ordered CdTe0.5Se0.25S0.25 in R3m | r²SCAN+rVV10 | crystal density 5.56 g/cc | energy relative to the most stable decomposition products 36 meV/atom | cohesive energy 2.60 eV/atom
Sr3Zr2O7(001) in I4/mmm | r2SCAN meta-GGA | semilocal IP 4.52 eV | CBM depth below vacuum (semi-local functional) 0.73 eV
Ti2WMoC4 in P63mc | r2SCAN meta-GGA | crystal density 8.65 g/cc | energy relative to the most stable decomposition products 5 meV/atom | cohesive energy 7.29 eV/atom | density of states at the Fermi level 0.13 per eV per atom
Ta3Re2(110) in I4/mmm | r2SCAN meta-GGA | electron work function 4.71 eV
Mg10Ni5Sc4O21 in C2/c | r²SCAN+U | shear modulus 109 GPa | elastic modulus 269 GPa
TiNbMo in P3m1 | r2SCAN meta-GGA | crystal density 7.85 g/cc | energy relative to the most stable decomposition products 18 meV/atom | cohesive energy 5.66 eV/atom | density of states at the Fermi level 1.11 per eV per atom
NaTi4SiN3 in Cmcm | r2SCAN meta-GGA | E_f -1.35 eV/atom
Pb3O4 in Pbam | HSE06 hybrid DFT | average volume per atom 17.5 Å³/atom; vs experimental value: Pb3O4 (P42/mbc): volume 18.20 Å³/atom (293 K, diffraction)
rubidium carbonate in P2_1/c | r²SCAN+rVV10 | crystal density 3.71 g/cc | energy relative to the most stable decomposition products -285 meV/atom | cohesive energy 4.92 eV/atom; vs experimental value: density 3.47 g/cm³
CuZn7Al7GeP8S8 in R3m | r²SCANh | net magnetization 0.00 μ_B/atom
KNb2O5 in Pnma | r2SCAN meta-GGA | E_f -2.73 eV/atom
ordered K0.75Li0.25Si in P2_13 | HSE06 hybrid DFT | calculated smallest valence-to-conduction band separation at the same k-point 2.26 eV | crystal density 1.66 g/cc
K2BaSiTe4 in P-42_1c | HSE06 hybrid DFT | calculated VBM–CBM gap 1.97 eV
Sc3Ti4WTc4Ru4(331) in Fm-3m | r2SCAN meta-GGA | surface energy per unit area 2.57 J m⁻²
AgAl3AsPS2 in Pmc2_1 | r2SCAN meta-GGA | energy relative to the most stable decomposition products 29 meV/atom
AgAu3Sc4O8 in R-3m | r2SCAN meta-GGA | ionisation energy of a hydrogen-like donor 76.4 meV | effective donor Bohr radius a_D 6.8 Å | ε_static (point-charge screening) 13.2
LiLa4AlO8 in Cmmm | r2SCAN meta-GGA | self-trapping energy E_ST of a hole 0.48 eV | STH level depth 1.66 eV
MgIn10Se8S8 in R-3m | r²SCAN+rVV10 | E_f -0.77 eV/atom
LiIn2Al2As3Se2 in I-4m2 | DD-r²SCANH with spin-orbit coupling | calculated VBM–CBM gap 2.03 eV
La2Be30Si3 in P-6 | DFT (PBEsol) | calculated VBM–CBM gap 0.00 eV
Co5Ge in P-3m1 | r2SCAN meta-GGA | largest local moment 2.09 μB | spontaneous magnetization 1.52 T | Fermi-level spin polarization magnitude 62 % | energy gain of the FM state over the most stable alternative spin configuration 60 meV per magnetic atom
CsKBa4O5 in P2/m, (001) surface | band alignment in G0W0 (on r²SCAN's bands) | G0W0 ionization potential 2.41 eV | E_vac − E_CBM (G0W0, most stable face) -0.24 eV
Fe5GaGe2 in I4/mmm | r2SCAN meta-GGA | shear modulus 59 GPa | elastic modulus 155 GPa
Sc17InTe9S18 in Imm2 | HSEsol | crystal density 3.92 g/cc